DFT results

K2TaBr6 [Fm-3m], -1.5% biaxial strain in the (001) plane / MS2 / electronic DOS in a window of about ±0.2 eV centered on the Fermi energy: 0.974 states/eV per atom
CaRu2BPb2 [#123] / BLYP / electronic DOS in a window of about ±0.2 eV centered on the Fermi energy: 0.365 states/eV per atom
cobalt nickel arsenide (CoNiAs) [#129] / PBEsol / electronic DOS in a window of about ±0.2 eV centered on the Fermi energy: 0.338 states/eV per atom
thulium lead silicide (Tm3PbSi) [#221] / MVS / electronic DOS in a window of about ±0.2 eV centered on the Fermi energy: 2.964 states/eV per atom / DOS spin polarization near E_F: -91.53 % / largest local magnetic moment (spin contribution): 2.334 Bohr magnetons
Mo-Rh-Ni compound Mo3Rh2Ni [#187] / vdW-DF-C09 / electronic DOS in a window of about ±0.2 eV centered on the Fermi energy: 0.973 states/eV per atom
yttrium manganese boride (YMn2B6) [#71] / r2SCAN / electronic DOS in a window of about ±0.2 eV centered on the Fermi energy: 0.333 states/eV per atom / DOS spin polarization near E_F: -14.91 % / largest local magnetic moment (spin contribution): 1.909 Bohr magnetons
Ti-Pt-Zn compound TiPt3Zn2 [#123] / r²SCAN-L / electronic DOS in a window of about ±0.2 eV centered on the Fermi energy: 0.618 states/eV per atom
In4AlP2Sb3 [C2] / optB88-vdW / electronic DOS in a window of about ±0.2 eV centered on the Fermi energy: 0.400 states/eV per atom
L10 NiPt [P4/mmm], +3% shear strain between [001] and [100] / r²SCAN+rVV10 / electronic DOS in a window of about ±0.2 eV centered on the Fermi energy: 0.990 states/eV per atom / mean Fermi speed: 4.135 10⁵ m/s / DOS spin polarization near E_F: -61.46 % / largest local magnetic moment (spin contribution): 0.938 Bohr magnetons / energy difference ΔE with respect to the unstrained lattice: 5.260 meV/atom / shear stress σ_s: 4.340 GPa [experiment: unstrained Ni0.5Pt0.5 (alloy, Fm-3m): ordered moment 0.28 μB (for Ni, magnetic diffuse neutron scattering)]
Ta-In compound TaIn2 [#180] / PBEsol / electronic DOS in a window of about ±0.2 eV centered on the Fermi energy: 0.730 states/eV per atom
Ca-In compound CaIn [#221], at the lattice parameters of CaLi / v2-sregTM / electronic DOS in a window of about ±0.2 eV centered on the Fermi energy: 0.534 states/eV per atom / mean Fermi speed: 8.821 10⁵ m/s
AgCu5 [R32], on the lattice of RhCu5 / OFR2 / electronic DOS in a window of about ±0.2 eV centered on the Fermi energy: 0.319 states/eV per atom
hafnium zirconium titanium oxide (Hf6ZrTiO2) [#123] / r²SCAN+D3(BJ) / electronic DOS in a window of about ±0.2 eV centered on the Fermi energy: 0.686 states/eV per atom
lanthanum nickel tin oxide (La2NiSnO6) [#123] / PBEsol / electronic DOS in a window of about ±0.2 eV centered on the Fermi energy: 0.155 states/eV per atom / DOS spin polarization near E_F: 8.51 % / largest local magnetic moment (spin contribution): 0.437 Bohr magnetons
Ni-Pd-In compound Ni5PdIn2 [#139] / WC / electronic DOS in a window of about ±0.2 eV centered on the Fermi energy: 1.006 states/eV per atom / DOS spin polarization near E_F: -47.17 % / largest local magnetic moment (spin contribution): 0.300 Bohr magnetons
titanium ruthenium carbide (Ti3Ru3C4) [#156] / PBEsol / electronic DOS in a window of about ±0.2 eV centered on the Fermi energy: 0.562 states/eV per atom